crystal; space group; system; functional; remark; computed band gap [eV]; experimental value
Zn6CuZr2; -; (0001)-oriented film, ≈11-Å-thick layer, indices in the ordered crystal's lattice basis; HSE06; -; 0.00; -
Sr2CdO3; Immm; (001) surface, 10.4 Å film; sX-LDA; -; 2.08; -
tetragonal Ir3Hf2Mg; P4/mmm; -; HSE06; -; 0.00; -
trigonal Cu2IrMg3(10-10); P-3m1; 11.4 Å slab; PBEsol; -; 0.00; -
tetragonal PdSrTe(110); I4_1md; 14.1 Å slab; HSE06; -; 1.01; -
CuVO3; Cm; (010) surface, 11.0 Å film; HSE06; -; 0.51; -
orthorhombic GaAgS2; -; -; HSE06; -; 2.37; GaAgS2 (Pna21): band gap 2.7 eV (nanostructure, 295 K, optical absorption)
tetragonal Sc4PS4; I4/m; -; HSE06; -; 0.00; -
Pd2GeSi; P21; (100) surface, 14.8 Å film; HSE03; -; 0.00; -
tetragonal TaHfN; P4/nmm; -; TASK; -; 0.00; -
TiCoNiZn; F-43m; (110) surface, 8.1 Å film; HSE06; -; 0.00; -
La6IrSn2; P-62m; -; PBEsol; -; 0.00; -
trigonal MnNaRb2H6(11-20); P-3m1; 11.9 Å slab; rev-vdW-DF2; -; 0.00; -
half-Heusler ZrPdGe; F-43m; -; PBEsol; -; 0.68; -
monoclinic VTa2O6; C2/m; -; TM; -; 0.73; -
B2 PtSc(110); -; 6.9 Å slab; HSE06; -; 0.00; bulk PtSc (CsCl type, Pm-3m): band gap 0 eV (a metal, no gap)
Ag7AuGe2Sb; Cm; -; r²SCAN+rVV10; -; 0.00; -
tetragonal In2Zn5Te8; I-4m2; -; r²SCAN0; -; 2.37; -
hexagonal GaSc3O; P6_3/mmc; -; HSEsol; -; 0.00; -
tetragonal GaP(001); P4_2/mnm; 3.8 Å slab; HSE12; -; 3.24; bulk GaP (F-43m): band gap 2.26 eV (300 K)
Hf5AlPb2; -; (101) film, about 7 Å thick, with Ge for the outermost Pb; PBEsol; -; 0.00; -
Ca2Ru3O8; C2/m; (110) surface, 5.0 Å film; HSE06; doubtful; 1.47; -
ScPtAg; P21/m; -; HSE12+SOC; -; 0.00; -
Hg3InGa2Te3I3; P31m; -; HSE06+D3(BJ); -; 1.53; -
orthorhombic La4AsPTe2; Pmm2; -; HSE06; -; 0.00; -
hcp Al(10-11); P6_3/mmc; 10.9 Å slab; rev-vdW-DF2; -; 0.00; bulk Al (phase not stated): band gap 0 eV (a metal, no gap)
cubic SnTe; -; -; r2SCAN; doubtful: the gap is so narrow that the bands may be crossed or inverted; 0.13; band gap 0.18 eV (rock salt)
monoclinic Mg5SrSe5S; Cm; -; ωB97X; -; 7.77; -
Mg3WO6; P21/c; (010) surface, 10.6 Å film; N12-SX; -; 4.45; -
hexagonal Ni2Mo(10-11); P6/mmm; 10.2 Å slab; HSE06; -; 0.00; -
monoclinic ZnCd2PbSe4(010); Cm; 8.5 Å slab; HSEsol; -; 2.09; -
tetragonal GaAu2Y3(110); P4/mmm; 7.5 Å slab; HISS; -; 0.00; -